Simulation summary

* MnFeCoNi in Pmm2, #25: PET-OMat-S (machine-learned potential) bulk elastic modulus 120 GPa
* (001) Pt₃Pd₂ surface in C2/m, #12, t_film = 13.1 Å: WC vacuum work function 4.88 eV
* chalcopyrite BeSiN2 in I-42d, C substituting for N, 1 in 16: mBJ theoretical maximum gap around the Fermi energy 1.998 eV, theoretical ε(lowest unoccupied) − ε(highest occupied) 1.616 eV
* spinel MnRh₂O₄: DFT-PBE (remark: not the ground state) D_calc 6.617 g/cm3, mean nearest-neighbour (NN) spacing 2.059 Å, unit-cell edge length a 8.671 Å, Mn–neighbour distance averaged over the 4 closest atoms 2.054 Å; vs measured: a = 8.613 Å (powder, diffraction)